Calculations on the Bi_Sn defect in CdZnSnO4 (cadmium zinc tin oxide) (Pmma, #51) (1-in-4 replacement) with GGA-PBE yield a computed largest energy gap near the Fermi level of 0.723 eV and a computed electronic gap between occupied and empty levels of 0.000 eV. Calculations on wurtzite Si0.5Ge0.5 with PBE0@PBE yield a computed largest energy gap near the Fermi level of 1.563 eV and a computed electronic gap between occupied and empty levels of 1.563 eV. As measured, Si0.5Ge0.5 (alloy, amorphous) has an optical gap of 1.43 eV (film, hydrogenated a-Si,Ge:H, about 50 at.% Ge, magnetron sputtered, Tauc plot). Calculations on the Sb_Se defect (site 2 of 3) in ordered MoS0.5Se1.5 (P3m1, #156) (1-in-12 replacement) with r²SCAN yield a computed largest energy gap near the Fermi level of 0.647 eV and a computed electronic gap between occupied and empty levels of 0.000 eV. Calculations on the neutral Ta_i defect in YLuTa2O8 (yttrium lutetium tantalum oxide) (C2, #5) (24-atom simulation cell) with PBE0@PBE yield a computed largest energy gap near the Fermi level of 3.453 eV, a computed electronic gap between occupied and empty levels of 1.839 eV, a total spin magnetic moment of the cell of 1 μB and a largest local magnetic moment (spin contribution) of 0.331 μB. With r2SCAN+D3(BJ), we obtain for the As_S defect (site 1 of 3) in ordered SnS0.75Se1.25 (Pm, #6) (1-in-6 replacement) a computed largest energy gap near the Fermi level of 0.419 eV and a computed electronic gap between occupied and empty levels of 0.000 eV. Calculations on the Nb_Ti defect in ilmenite magnesium titanate (12.5% Nb doping) with HSE yield a computed largest energy gap near the Fermi level of 4.704 eV, a computed electronic gap between occupied and empty levels of 0.000 eV, a total spin magnetic moment of the cell of 1 μB and a largest local magnetic moment (spin contribution) of 0.146 μB. Measurements on undoped MgTiO3 (R-3) find a band gap of 3.7 eV (298 K). Calculations on the I_Cl defect in LiInAsCl (R3m, #160) (1-in-7 replacement) with PBEsol+D3(BJ) yield a computed largest energy gap near the Fermi level of 0.863 eV and a computed electronic gap between occupied and empty levels of 0.863 eV. With SCAN, we obtain for cotunnite (PbCl2) (Pnma) a computed largest energy gap near the Fermi level of 4.168 eV and a computed electronic gap between occupied and empty levels of 4.168 eV. When PbCl2 (Pnma) is measured, the band gap is 4.86 eV (orthorhombic, 5 K, from n=1 and n=2 excitons, assumed hydrogenic, exciton series). With HSE06@PBE, we obtain for the neutral Hg_Cd defect in Hg2CdTe3 (mercury cadmium telluride) (C2, #5) (-1.2% biaxial strain in the (001) plane of the ordered structure, 24-atom supercell) a computed largest energy gap near the Fermi level of 1.023 eV and a computed electronic gap between occupied and empty levels of 1.023 eV. Calculations on the Al_Cd defect (next to 1 S and 3 Se) in ordered Cd0.5Zn0.5S0.75Se0.25 (P3m1, #156) (1-in-8 replacement) with BLYP yield a computed largest energy gap near the Fermi level of 1.190 eV and a computed electronic gap between occupied and empty levels of 0.000 eV. Calculations on rock-salt rubidium bromide (Fm-3m, #225) with HSE yield a computed largest energy gap near the Fermi level of 5.601 eV and a computed electronic gap between occupied and empty levels of 5.601 eV. Measurements on it find a band gap of 7.4 eV (rocksalt). With PBEsol+D3(BJ), we obtain for the P_S defect (site 2 of 2) in ordered MgS0.8Se0.2 (I-4m2, #119) (25% P doping) a computed largest energy gap near the Fermi level of 1.528 eV and a computed electronic gap between occupied and empty levels of 0.000 eV. With SCAN, we obtain for the neutral V_Al defect (site 1 of 2) in zinc aluminum selenide (I-4, #82) (35-atom simulation cell) a computed largest energy gap near the Fermi level of 2.053 eV and a computed electronic gap between occupied and empty levels of 0.233 eV. Measurements on undoped ZnAl2Se4 (I-4) find a band gap of 3.68 eV (single crystal, 10 K, direct, from A exciton series limit, E||c, excitonic reflection spectra). Calculations on GeSSe (Cc) with HSE yield a computed largest energy gap near the Fermi level of 3.019 eV and a computed electronic gap between occupied and empty levels of 3.019 eV. With PBE+D4, we obtain for 6H-zinc sulfide (P6_3mc, #186) a computed largest energy gap near the Fermi level of 2.395 eV and a computed electronic gap between occupied and empty levels of 2.395 eV. Experiment gives ZnS (P63mc) a band gap of 3.84 eV (6H). With revTPSS, we obtain for the neutral Al_Ga defect in ordered Sc0.25Ga0.5Al0.25N (P-42m, #111) (32-atom simulation cell) a computed largest energy gap near the Fermi level of 2.548 eV and a computed electronic gap between occupied and empty levels of 2.548 eV. With r2SCAN+rVV10, we obtain for a neutral Te-on-Pb antisite (site 2 of 3) in Pb5CdTe6 (P-1) (24-atom cell) a computed largest energy gap near the Fermi level of 0.790 eV and a computed electronic gap between occupied and empty levels of 0.790 eV. Calculations on ordered Cd0.5Zn0.5S0.5Se0.5 (P3m1, #156) with r²SCAN yield a computed largest energy gap near the Fermi level of 1.133 eV and a computed electronic gap between occupied and empty levels of 1.133 eV. Experimentally, Cd0.5Zn0.5S0.5Se0.5 (wurtzite, P63mc) has a band gap of 2.43 eV (film, 300 K, optical transmission). Calculations on ordered W0.25Mo0.75SeTe (Imm2, #44) with rVV10 yield a computed largest energy gap near the Fermi level of 0.700 eV and a computed electronic gap between occupied and empty levels of 0.700 eV. With r²SCAN, we obtain for the N_O defect (4-fold site) in yttrium niobate (P2/c, #13) (6.25% N doping) a computed largest energy gap near the Fermi level of 1.987 eV and a computed electronic gap between occupied and empty levels of 1.327 eV. Experimentally, undoped YNbO4 (C2/c) has a band gap of 4.4 eV (transmittance). With HSE06@PBE, we obtain for the neutral V_O defect (site 2 of 5) in In2GeSiO7 (Cm, #8) (33-atom simulation cell) a computed largest energy gap near the Fermi level of 3.113 eV and a computed electronic gap between occupied and empty levels of 3.113 eV. With PBE+D3(BJ), we obtain for the neutral Al_Ga defect (site 1 of 3) in ordered In0.25Ga0.375Al0.375N (Pm, #6) (32-atom simulation cell) a computed largest energy gap near the Fermi level of 1.303 eV and a computed electronic gap between occupied and empty levels of 1.303 eV. Calculations on the neutral V_Be defect in BeHgZn2Te4 (beryllium mercury zinc telluride) (Pm, #6) (32-atom simulation cell) with GGA-PBEsol yield a computed largest energy gap near the Fermi level of 0.880 eV and a computed electronic gap between occupied and empty levels of 0.000 eV. With GGA-PBEsol, we obtain for ordered Sn0.2Si0.8C (Imm2, #44) a computed largest energy gap near the Fermi level of 0.817 eV and a computed electronic gap between occupied and empty levels of 0.817 eV.